Calculated properties

Crystal & Symmetry & System & experiment & Functional & Theoretical electronic band gap [eV] \\
\hline
BaAuIn$_{3}$ & I4mm, tetragonal & - & - & HISS & 0.0 \\
Mg3NSb & Pm-3m & on the lattice of Mg3NBi & Mg3NSb (Pm-3m): smallest direct gap 1.3 eV (film, 295 K, optical absorption onset) & HSE06 hybrid DFT & 1.3 \\
In$_{3}$AlO$_{6}$ & P$\bar{6}$m2, hexagonal & +0.8% uniaxial strain along [11-20] & - & HSE06 hybrid DFT & 2.8 \\
K$_{2}$Au$_{2}$SeS & Pmc2$_{1}$, orthorhombic & - & - & evGW0@r2SCAN & 3.5 \\
VTiSi$_{2}$C$_{4}$ & P3m1, trigonal & - & - & DFT (PBEsol) & 0.0 \\
strontium hexafluoroplumbate & R$\bar{3}$, rhombohedral & +6.75% shear strain between [1-100] and [11-20] & - & DFT (PBEsol) & 3.8 \\
K$_{2}$SnH$_{6}$ & P$\bar{3}$m1, trigonal & - & - & DD-RSH-CAM & 3.2 \\
Pb$_{3}$TeSe$_{8}$ & R$\bar{3}$m, rhombohedral & - & - & HSE12 & 0.0 \\
pentacopper silicide & P$\bar{6}$2m, hexagonal & -3% uniaxial strain along [11-20] & - & HSE06 hybrid DFT & 0.0 \\
GaAl2BSb4 & Pmm2 & - & - & HSE06 hybrid DFT & 0.7 \\
Pb$_{2}$MgSSe$_{2}$ & Imm2, orthorhombic & - & - & M11 & 5.3 \\
Ca$_{2}$Hf$_{3}$O$_{8}$ & C2/m, monoclinic & - & - & DFT (PBEsol) & 4.1 \\
Be$_{2}$C$_{3}$ & Pnnm, orthorhombic & +2.4% uniaxial strain along [010] & - & DSH & 2.0 \\
rutile HfO2 & P42/mnm & - & HfO2 (phase not stated): band gap 5.8 eV & HSE06 hybrid DFT & 5.6 \\
FeGa3 & P42/mnm & on the lattice of OsGa3 & - & rev-vdW-DF2 & 0.6 \\
HfZr$_{2}$TiO$_{8}$ & P$\bar{4}$2m, tetragonal & +0.5% biaxial strain in the (100) plane & - & evGW@r2SCAN & 6.2 \\
Li$_{2}$Ga$_{2}$Se$_{3}$Te & C2, monoclinic & - & - & HSE06 hybrid DFT & 2.9 \\
TiNi$_{5}$P & P4/mmm, tetragonal & - & - & vdW-DF-C09 & 0.0 \\
BeZn$_{3}$S$_{3}$Te & P3m1, trigonal & - & - & DFT-LDA & 0.2 \\
Ag$_{2}$InBS$_{4}$ & I$\bar{4}$, tetragonal & +1% biaxial strain in the (001) plane & - & WC & 0.9 \\
Ta2VSi2Ge & Cmmm & - & - & DFT-LDA & 0.0 \\
scandium dioxide & P$\bar{1}$, triclinic & +3% uniaxial strain along [001] & - & DFT (PBEsol) & 0.0 \\
Zn$_{2}$Sn$_{2}$SbP$_{3}$ & C2, monoclinic & - & - & HSE06 hybrid DFT & 1.1 \\
half-Heusler HfPtGe & F$\bar{4}$3m, cubic & +1.2% uniaxial strain along [001] & - & optB88-vdW & 0.9 \\
zincblende magnesium sulfide & - & - & - & OFR2 & 3.7 \\
potassium lanthanum sulfide & R$\bar{3}$m, rhombohedral & +3% uniaxial strain along [1-100] & KLaS2 (R-3m): optical gap 3.82 eV (at room temperature, from the photoluminescence excitation spectrum, on a lightly Eu-doped single crystal) & revTPSS & 2.7 \\
Sr$_{2}$Sn & Fm$\bar{3}$m, cubic & at 4 GPa & - & HSE06 hybrid DFT & 0.8 \\
CaIrSn & P4/nmm & -1.5% biaxial strain in the (001) plane & - & HSE06 hybrid DFT & 0.0 \\
Ba$_{4}$Tl$_{3}$InAs$_{4}$ & Cm, monoclinic & - & - & HSE06 hybrid DFT & 1.1 \\
Be2HgZnTe4 & Pmm2 & - & - & HSE06 hybrid DFT & 1.7 \\
SnPt2S4Se2 & P3m1 & -3% uniaxial strain along [1-100] & - & HSE06+D3(BJ) & 0.7 \\
YHf$_{2}$N$_{3}$ & P$\bar{3}$m1, trigonal & -1% uniaxial strain along [0001] & - & WC & 0.0 \\